Computed values

* Na3ScB2O6 (P2_1/c): r2SCAN (remark: without LO-TO splitting) top optical phonon 1391 cm⁻¹
* magnesium thioaluminate (C2/m): r²SCAN+rVV10 volume 18 Å³ per atom [measured: MgAl2S4 (Pnma): volume 19.10 Å³/atom (diffraction)]
* 1T-tantalum disulfide (P-3m1): vdW-DF3-opt2 energy of formation -1.1 eV per atom [measured: TaS2 (hexagonal): formation enthalpy -354 kJ/mol (298 K)]
* Al2Te5 (C2/m): r²SCAN+rVV10 mean electron mass 0.45 electron masses
* ScYK2O4 (C2/m): r²SCANh net moment 0.0 μB per atom
* Cu4SI2 (C2): r²SCAN+D4 energy of formation -0.2 eV per atom
* lithium metathiogermanate (Cmc2_1): HSE06 calculated band gap 3.5 eV
* Heusler SnCuRh2 (Fm-3m): phonons alone in r²SCAN, at 300 K mean free path of electrons at 300 K 33.8 nm
* CdSrO2 (P3_121): r2SCAN energy of formation -2.0 eV per atom
* TaIn2BrF6 (P-3): r²SCAN+rVV10 with independent particles and G0W0's gap, where absorption reaches 1 per μm photon energy at which absorption reaches 1 per μm 4.08 eV
* Cd4RhLa2Sb2O2 (I4/mmm): a learned potential, which relaxed it where DFT didn't volume, as a learned potential alone relaxes it 21.88 Å³ per atom, formation energy, as a learned potential alone relaxes it -1.330 eV per atom, energy above rivals, as a learned potential alone relaxes it 149 meV per atom
* Os2BaB2 (I4/mmm): PBEsol density 9.98 g/cm³, states at Fermi level 0.76 per eV per atom
* RuNbAs (F-43m), temperature: 300: PBEsol lattice thermal conductivity in its best direction at 300 K by the Boltzmann equation in PBEsol 36.96 W/(m K), lattice thermal conductivity in its worst direction at 300 K by the Boltzmann equation in PBEsol 36.96 W/(m K), ratio of the best direction's lattice thermal conductivity to the worst's at 300 K by the Boltzmann equation in PBEsol 1.00, mean lattice thermal conductivity with one isotope of each element at 300 K by the Boltzmann equation in PBEsol 38.67 W/(m K), mean width of the phonons, as a share of their frequency, at 300 K by the Boltzmann equation in PBEsol 0.3 %, share of the lattice thermal conductivity that is tunnelling between modes at 300 K by the Boltzmann equation in PBEsol 0.0 %
* AlV5 (P-3m1): r2SCAN density 5.59 g/cm³, cohesive energy 4.66 eV/atom, states at Fermi level 1.01 per eV per atom
* Zn2LaP2 (P-3m1): r2SCAN volume 20 Å³ per atom
* BiTlRb2F6 (R3): HSE06 calculated band gap 5.0 eV
* CuBaBr3 (Cc): r²SCAN+rVV10 net moment 0.0 μB per atom
* SrNi2Si2 (I4/mmm): r2SCAN root-mean-square Fermi velocity 5.64 10⁵ m/s
* LiGaSi2N4 (I-4), wavelength: 1064: at 1064 nm, r²SCAN carried to HSE06's gap by Miller's rule phase-matched effective d at 1064 nm in the best direction 0.00 pm/V, phase-matched d²/n³ at 1064 nm 0.00 pm²/V², powder's d at 1064 nm 1.93 pm/V, largest d for like polarisations at 1064 nm 2.64 pm/V
* MgAgF5 (C2/c), gap: G0W0: the Bethe-Salpeter equation (on r²SCAN's bands, from G0W0's gap) calculated photon energy of the first bright exciton (counted from G0W0's gap) 3.75 eV
* In8NiK (Fm-3m): r2SCAN density 5.89 g/cm³, energy above competing phases 103 meV/atom, cohesive energy 2.55 eV/atom, states at Fermi level 0.32 per eV per atom
* bismuth chloride (Pnnm): HSE06 calculated least direct gap 3.81 eV
* CuPt-ordered In2SbAs: PBEsol rise of pressure for each kelvin at fixed volume and 300 K by PBEsol 0.77 MPa/K
* Li2Sb (P-62m), element: Li: r2SCAN binding energy of the loosest Li atom 1.40 eV, voltage for the loosest Li atom 1.40 V, volume that the loosest Li atom takes up 6.2 Å³, change of the cell's net moment with one Li atom removed 0.00 μB